DFT results

* Mg-Nb compound Mg3Nb2 [R-3m]: DFT (PBEsol) atomic volume 19.4 Å³ per atom
* Hg-Zn compound HgZn8 [I4/mmm]: hybrid DFT (HSE06) atomic volume 16.1 Å³ per atom
* zinc-blende CdSe [F-43m]: r2SCAN+rVV10 atomic volume 28.5 Å³ per atom [measured: CdSe (P63mc): volume = 28.05 Å³/atom (diffraction)]
* Rb2MgCl2Br2 [I4/mmm]: SCAN+rVV10 atomic volume 29.7 Å³ per atom
* ordered SrSi0.5Ge0.5N2 [I-4]: TM atomic volume 13.6 Å³ per atom
* ordered TiSi0.25Ge0.75 [Cm]: DFT (LDA) atomic volume 14.9 Å³ per atom
* LuCuSi (lutetium copper silicide) [P63mc]: WC atomic volume 16.7 Å³ per atom [measured: LuCuSi (P63/mmc): volume = 17.33 Å³/atom (diffraction)]
* K2Au2SeS [Pmc21]: DFT (r2SCAN) atomic volume 32.1 Å³ per atom
* C1 N2 Ta2 V1 [Cm]: DFT (r2SCAN) atomic volume 10.3 Å³ per atom
* Cr2S3 [R-3c]: LC-ωPBE atomic volume 16.7 Å³ per atom
* Ni-Zn-Cu compound NiZn4Cu2 [I4/mmm]: DFT (PBEsol) atomic volume 13.3 Å³ per atom
* ScCuO2 (scandium copper oxide) [C2/m]: DFT (PBEsol) (remark: doubtful: it relaxed to a cell whose proportions differ from the given one's by over 8%) atomic volume 12.6 Å³ per atom [measured: ScCuO2 (P63/mmc): volume = 12.78 Å³/atom (200 K, diffraction)]